Calculated properties

compound, symmetry, system, measured, theory, remark, result
In6GaAlN8, "P3m1, #156", +3% biaxial strain in the (0001) plane, -, HSE06@PBE, -, calculated band gap Eg 1.2 eV
RuCoNi2Al4, "R-3m, #166", +0.8% biaxial strain in the (0001) plane, -, PET-OMat-S (machine-learned potential), -, atomic volume 12 Å^3/atom
NbWReS6, -, "ultrathin sheet, +1% uniaxial strain in its plane, at right angles to a shortest lattice vector, other dimensions held", -, GLLB-SC, -, calculated smallest direct gap 1.871 eV
ScNbPt2, "Amm2, #38", -, -, MACE-MPA-0 (machine-learned potential), without LO-TO splitting, top zone-centre optical mode 185 cm-1
CuPt-ordered InGaSb2, R3m, -, -, DFT (PBE), -, atomic volume 33 Å^3/atom
diamond cubic Si, Fd-3m, -, "Poisson's ratio 0.279, Knoop hardness 1150 kgf/mm² (diamond, 300 K), longitudinal speed of sound 9050 m/s, or 9.05 km/s (average value), transverse speed of sound 5.35 km/s (298 K, isotropic average from elastic moduli), Debye temperature 640 K (diamond, 300 K)", r2SCAN meta-GGA, -, Hill-averaged Poisson ratio 0.216; Vickers hardness (empirical model) 10.37 GPa; longitudinal sound speed in the polycrystalline material 9.044 km s⁻¹; transverse sound velocity vt of the polycrystalline aggregate 5.444 km s⁻¹; Debye temperature from elastic constants 659.0 K
2H-CuAlO2, -, -, -, DFT (PBEsol), -, calculated band gap Eg 2.0 eV
CsVI3, "P63/mmc, #194", no spin, CsVI3 (P63/mmc): volume 38.72 Å³/atom (diffraction), r2SCAN meta-GGA, -, atomic volume 38 Å^3/atom